Computed values

r2SCAN meta-GGA run on tetragonal MgB2GeN4 (I-42m, No. 121), at 8 GPa finished: calculated VBM–CBM gap = 3.7 eV
r2SCAN+rVV10 run on β-KrF2 (P42/mnm) finished: a-axis length = 4.481 Å, unit-cell edge length c = 5.732 Å, density ρ = 3.515 g/cm3, mean nearest-neighbour distance = 1.900 Å, shortest Kr–neighbor distance in the first coordination shell = 1.900 Å, largest Kr–ligand distance in the first coordination shell = 1.900 Å [experiment: a = 4.585, c = 5.827 Å (193 K); KrF2 (solid): density = 3.24 g/cm³]
r2SCAN meta-GGA run on monoclinic Cu2B2S3Se (C2, No. 5) finished: a-axis length = 10.44 Å, lattice parameter b = 5.013 Å, unit-cell edge length c = 5.115 Å, density ρ = 4.567 g/cm3, mean nearest-neighbour distance = 2.041 Å, lattice angle β of the conventional cell = 118.4 deg
r2SCAN+SOC run on orthorhombic AlGa3NAs3 (Amm2, No. 38) (remark: doubtful: it includes the strain energy of another functional's geometry) finished: enthalpy of formation = -0.3 eV atom⁻¹
HSE06 hybrid DFT run on rhombohedral In3ScTe6 (R3, No. 146) finished: calculated direct band gap = 0.590 eV
r2SCAN+rVV10 run on trigonal Hf2S2SeTe (P3m1, No. 156), using the Ti2S2SeTe cell parameters finished: mean nearest-neighbour distance = 2.593 Å, mean distance between the hafnium site and the 6 closest atoms = 2.613 Å
PET-MAD-S 1.6 (machine-learned potential) run on monoclinic Ta4Si3Ge (C2/m, No. 12) (remark: without LO-TO splitting) finished: highest-frequency Γ mode without LO–TO splitting = 420 1/cm
HSE06+D3(BJ) run on monoclinic GaInSb2Se2Te4 (Pm, No. 6) (remark: doubtful: it includes the strain energy of another functional's geometry) finished: enthalpy of formation = -0.3 eV atom⁻¹
HSE06+D3 run on rhombohedral CuCN (R3m, No. 160) finished: calculated direct band gap = 4.412 eV
r2SCAN meta-GGA run on MoPt (P4/mmm) finished: density of states within about 0.2 eV of the Fermi energy = 0.836 states/eV per atom, average Fermi velocity = 4.651 10⁵ m/s
rVV10 run on trigonal Ga4Te3Se (P3m1, No. 156), at 4.5 GPa (remark: without LO-TO splitting) finished: highest-frequency Γ mode without LO–TO splitting = 295 1/cm
optB88-vdW run on monoclinic ZnCu2SiSTe3 (Cm, No. 8) (remark: doubtful: the gap is so narrow that the bands may be inverted) finished: conduction-band effective mass = 0.07 m_0
r2SCAN meta-GGA run on orthorhombic SnGeSi (Imm2, No. 44) finished: density of states within about 0.2 eV of the Fermi energy = 0.422 states/eV per atom, average Fermi velocity = 11.05 10⁵ m/s
rVV10 run on monoclinic Sb4Se4TeS (P2/m, No. 10), biaxially strained by -1.5% in the (001) plane (remark: without LO-TO splitting) finished: highest-frequency Γ mode without LO–TO splitting = 196 1/cm
HSE06 hybrid DFT run on orthorhombic Pd2Ta (Immm, No. 71), biaxially strained by -2.25% in the (100) plane (remark: without LO-TO splitting) finished: highest-frequency Γ mode without LO–TO splitting = 226 1/cm
r2SCAN meta-GGA run on triclinic GaIn5N4As2 (P1, No. 1) finished: V/N = 18 Å3/atom
r2SCAN+rVV10 run on monoclinic WF5 (C2/c, No. 15) finished: V/N = 13 Å3/atom
HSE06 hybrid DFT run on Ag2HgGeTe4 (I-4), +0.75% biaxial strain in the (001) plane finished: calculated VBM–CBM gap = 0.6 eV
HISS+SOC run on SrIrGe2 (R-3m) finished: density of states within about 0.2 eV of the Fermi energy = 0.457 states/eV per atom, average Fermi velocity = 4.816 10⁵ m/s
DFT (PBEsol) run on triclinic Pt4I3Br5 (P1, No. 1) finished: G_VRH = 6.79 GPa, Hill-averaged Young's modulus = 16.79 GPa, maximum zone-centre phonon frequency ω_max of the modelled cell = 238.4 1/cm, energy relative to the composition-weighted average of PtI2 and PtBr2 in their P21/c forms = 7.073 meV per atom, Poisson's ratio (Voigt–Reuss–Hill average) = 0.236, polycrystalline longitudinal elastic wave velocity vl = 1.636 km s⁻¹
PET-OMat-S (machine-learned potential) run on ferroelectric NbLiO3 (R3c, No. 161) finished: minimum optical phonon frequency ω_min at the Γ point (imaginary modes negative) = 140.2 1/cm
vdW-DF2 run on MnRh2Al (Fm-3m) finished: density of states within about 0.2 eV of the Fermi energy = 0.663 states/eV per atom, average Fermi velocity = 2.133 10⁵ m/s, spin polarization near the Fermi level = 76.41 %, max. atomic spin moment ms = 3.415 μ_B
DFT (PBEsol) run on tetragonal Co2YBSi (I4mm, No. 107) finished: density of states within about 0.2 eV of the Fermi energy = 0.429 states/eV per atom, G_VRH = 115.3 GPa, Hill-averaged Young's modulus = 279.0 GPa, elastic stiffness constant C11 = 323.0 GPa, elastic stiffness constant C12 = 120.1 GPa, elastic stiffness constant C13 = 104.0 GPa
optB88-vdW run on tetragonal Sn2Cr (I4/mmm, No. 139) finished: elastic stiffness constant C13 = 74.97 GPa, elastic stiffness constant C33 = 121.5 GPa, elastic stiffness constant C44 = 69.83 GPa, Poisson's ratio (Voigt–Reuss–Hill average) = 0.262, polycrystalline longitudinal elastic wave velocity vl = 4.531 km s⁻¹, polycrystalline transverse sound velocity = 2.574 km s⁻¹
DFT (PBEsol) run on trigonal MgCa2O3 (P-3m1, No. 164) finished: minimum optical phonon frequency ω_min at the Γ point (imaginary modes negative) = 162.8 1/cm, average electronic part of the relative permittivity = 3.748, zero-frequency electronic refractive index (directional average) = 1.936, birefringence (ne − no) = -0.003
G0W0+BSE run on cubic GeSi5N8 (F-43m, No. 216), at 6 GPa finished: refractive index n at 589 nm with electron-hole interaction = 2.263
DFT-LDA run on cubic Al2RuPt (Fm-3m, No. 225) finished: V/N = 13 Å3/atom
r2SCAN+rVV10 run on tetragonal AlNi2Zr2Sb (I-42d, No. 122) finished: V/N = 18 Å3/atom
DFT (PBEsol) run on KRb3AuICl2 (Pm) finished: hole effective mass (harmonic mean over directions) = 1.790 m_0, G_VRH = 6.78 GPa, Hill-averaged Young's modulus = 17.47 GPa, maximum zone-centre phonon frequency ω_max of the modelled cell = 128.0 1/cm, energy relative to the composition-weighted average of Rb4AuICl2 and K4AuICl2 in their P2/m forms = 1.035 meV per atom, Poisson's ratio (Voigt–Reuss–Hill average) = 0.288
DFT-LDA run on triclinic Zr3Hf3C (P1, No. 1) finished: calculated VBM–CBM gap = 0.0 eV
DFT (PBEsol) run on tetragonal Co2Sc3Mg (P4/mmm, No. 123) finished: enthalpy of formation = -0.3 eV atom⁻¹
B1WC run on rhombohedral CdK2RbCsAs2 (R3m, No. 160) finished: calculated VBM–CBM gap = 1.3 eV